Calculated properties

Crystal; Symmetry; Case; Theory; Result; experiment
calcium fluoride (CaF₂); Fm3̄m; (001) in-plane biaxial strain of +2.4%; PET-OMat-S+D3(BJ) (machine-learned potential); mean atomic volume 14 Å3/atom; unstrained CaF2 (Fm-3m): volume = 13.59 Å³/atom (298 K, diffraction)
Ti₃Nb₃C₄; P3̄m1; at a pressure of 10 GPa; vdW-DF; near-Fermi-level density of states (DOS, window half-width ≈ 0.2 eV) 0.439 states/eV per atom; -
Sc₂InAl₃N₆; Cm; -; r²SCAN; "minimum distance from N to its nearest neighbors 2.023 Å; longest N bond length in the first coordination shell 2.496 Å"; -
ordered Ge₀.₃Si₀.₇; Imm2; at a pressure of 6 GPa; PBEsol0; calculated minimum direct band gap 1.476 eV; -
HfWO₅; Pm; (010) in-plane biaxial strain of -3%; PBEsol; "a-axis lattice constant 3.763 Å; lattice constant b 3.803 Å; unit-cell parameter c 6.348 Å; ρ_calc 8.179 g/cm³; average distance from each atom to its closest neighbor 1.889 Å; minimum distance from W to its nearest neighbors 1.774 Å"; -
CuZr; R3̄m; -; PET-OMat-S (machine-learned potential); mean atomic volume 18 Å3/atom; -
FePtCo₆; P4/mmm; -; PBEsol; "a-axis lattice constant 3.548 Å; unit-cell parameter c 7.094 Å; ρ_calc 11.24 g/cm³; average distance from each atom to its closest neighbor 2.477 Å; minimum distance from Co to its nearest neighbors 2.466 Å; longest Co bond length in the first coordination shell 2.551 Å"; -
Si2C; Fd-3m; -; PET-OMat-S (machine-learned potential); B_0 101 GPa; -
PtCoNiAl; P4mm; -; PBEsol; formation energy per atom -0.3 eV atom⁻¹; -
ordered Mg₀.₂₅Cd₀.₅Hg₀.₂₅Se; Pmm2; -1.5% [010] uniaxial strain; PBE; "a-axis lattice constant 4.369 Å; lattice constant b 8.573 Å; unit-cell parameter c 6.223 Å; ρ_calc 5.454 g/cm³; average distance from each atom to its closest neighbor 2.639 Å; minimum distance from Hg to its nearest neighbors 2.704 Å"; -
ordered Ba₀.₅Sr₀.₂₅Ca₀.₂₅TiO₃; I4/mmm; (110) in-plane biaxial strain of -1%; PET-OMAD-S (machine-learned potential); mean atomic volume 12 Å3/atom; -
ordered Ta₀.₅Nb₀.₅N; P6̄m2; P6̄m2-ordered, unlike-pair fraction 25%; rev-vdW-DF2; near-Fermi-level density of states (DOS, window half-width ≈ 0.4 eV) 0.093 states/eV per atom; -
ZrTi₅; P6̄m2; +3% [112̄0] uniaxial strain; LDA; near-Fermi-level density of states (DOS, window half-width ≈ 0.2 eV) 1.128 states/eV per atom; -
RbLaV₂O₇; P4/mmm; -; PBE+U; largest local magnetic moment (spin contribution) 0.000 μ_B; -
Sr₂CuSbO₆; Fm3̄m; -; r²SCAN; magnetic moment per atom 0.0 μ_B/atom; -
PbGeSSe; Pm; -; PBE0@PBE; calculated minimum direct band gap 1.246 eV; -